DFT results

- TlTaS₃ (thallium tantalum sulfide) (Cmc2₁): HSE06 hybrid DFT computed E_gap 1.55 eV; vs observed: TlTaS3 (chain structure of edge-sharing double octahedra, Pnma): band gap = 0.78 eV (powder, optical measurement)
- CaBe2Ge2 (P4/nmm): DFT (PBE) shear modulus 52 GPa, E 126 GPa
- Sr₂Bi₃F₁₃ (strontium bismuth fluoride) (Cm): DFT (PBE) computed E_gap 4.52 eV
- ScCrF5 (C2/c): r2SCAN+U+rVV10 computed E_gap 2.75 eV